DFT results

Task: estimate the PET-OMat-S (machine-learned potential) result for Ag₃Cu₃Sn₂ intermetallic in Pmm2, No. 25.
Answer: volume per atom 17.1 Å³/atom

Q: What does r²SCAN give for Cd₂STe in P3m1, No. 156 (P3m1 order with 12% unlike pairs)?
A: The volume per atom is 30.1 Å³/atom.

Q: What does PET-OMat-S+D3(BJ) (machine-learned potential) give for SrGaGeH in P3m1, No. 156?
A: The volume per atom is 18.7 Å³/atom.

Task: estimate the SevenNet-0+D3(BJ) (machine-learned potential) result for GaS (gallium sulfide) in R3̄m, No. 166 (+2.4% biaxial strain in the (0001) plane).
Answer: volume per atom 22.6 Å³/atom
Measurements on unstrained GaS (P63/mmc) find a volume of 21.57 Å³/atom (diffraction).

Task: estimate the r²SCAN result for Mg2GeO4 in Fd-3m.
Answer: volume per atom 10.0 Å³/atom
As measured, it has a volume of 10.01 Å³/atom (diffraction).

Task: estimate the RPBE result for B1 ScSb.
Answer: volume per atom 26.3 Å³/atom
As measured, it has a volume of 25.05 Å³/atom (diffraction).

Q: What does rigid-ion Morse (force field) give for β-quartz GeO2 in P6222?
A: The volume per atom is 17.1 Å³/atom.
Measurements on GeO2 (P42/mnm) find a volume of 9.26 Å³/atom (diffraction).

Task: estimate the PET-MAD-S 1.6+D3(BJ) (machine-learned potential) result for AgHV2O6 in R3.
Answer: volume per atom 10.5 Å³/atom

Task: estimate the PBE+D3(BJ) result for Pt₃SSe₅ in P3m1, No. 156 (+2% biaxial strain in the (0001) plane).
Answer: volume per atom 19.5 Å³/atom

Task: estimate the GGA-PBEsol result for MnCoNiGe (manganese cobalt nickel germanide) in F4̄3m, No. 216.
Answer: volume per atom 11.5 Å³/atom

Task: estimate the SevenNet-0 (machine-learned potential) result for NbVZn₆ intermetallic in P4/mmm, No. 123.
Answer: volume per atom 14.9 Å³/atom

Task: estimate the MACE-MPA-0 (machine-learned potential) result for HfTaSi₂ (hafnium tantalum silicide) in Pmmn, No. 59.
Answer: volume per atom 16.6 Å³/atom

Task: estimate the GGA-PBEsol result for Mg₄GeSiO₈ in P3m1, No. 156 (+1.6% uniaxial strain along [0001]).
Answer: volume per atom 10.8 Å³/atom

Task: estimate the rVV10 result for Mn2AsBr in P3m1 (at 4 GPa).
Answer: volume per atom 20.4 Å³/atom

Task: estimate the rev-vdW-DF2 result for Si₇C₆Ge in R3m, No. 160.
Answer: volume per atom 12.1 Å³/atom

Q: What does r²SCAN give for RuWO₅ (ruthenium tungsten oxide) in Amm2, No. 38 (+2.25% biaxial strain in the (010) plane)?
A: The volume per atom is 13.4 Å³/atom.

Task: estimate the GGA-PBE result for CsNaF2 in R-3m (+1.5% biaxial strain in the (0001) plane).
Answer: volume per atom 20.5 Å³/atom

Task: estimate the rev-vdW-DF2 result for Mo₄SSeTe₆ in P3m1, No. 156 (+1.6% biaxial strain in the (0001) plane).
Answer: volume per atom 24.2 Å³/atom

Task: estimate the GGA-PBEsol result for Cd₂SSe in P3m1, No. 156 (at 0.5 GPa).
Answer: volume per atom 26.3 Å³/atom

Q: What does GGA-PBE give for tetragonal CdP₂?
A: The volume per atom is 23.8 Å³/atom.
As measured, CdP2 (P43212) has a volume of 23.04 Å³/atom (diffraction).

Task: estimate the PET-OMat-S (machine-learned potential) result for AgNiO₂ (silver nickel oxide) in P4̄m2, No. 115.
Answer: volume per atom 12.7 Å³/atom
In experiments on AgNiO2 (R-3m), the volume is 11.45 Å³/atom (diffraction).

Task: estimate the PET-OMAD-S (machine-learned potential) result for alpha-Li₃AlH₆ (+2% uniaxial strain along [0001]).
Answer: volume per atom 8.6 Å³/atom
Measurements on unstrained Li3AlH6 (R-3) find a volume of 8.94 Å³/atom (diffraction).

Task: estimate the LAK result for BaSrW₂O₈ (barium strontium tungsten oxide) in I4̄, No. 82 (+1.5% biaxial strain in the (001) plane).
Answer: volume per atom 16.4 Å³/atom

Q: What does PBEsol+D3(BJ) give for H2ZnSO5 in P-1?
A: The volume per atom is 9.2 Å³/atom.
In experiments on H2ZnSO5 (C2/c), the volume is 9.83 Å³/atom (diffraction).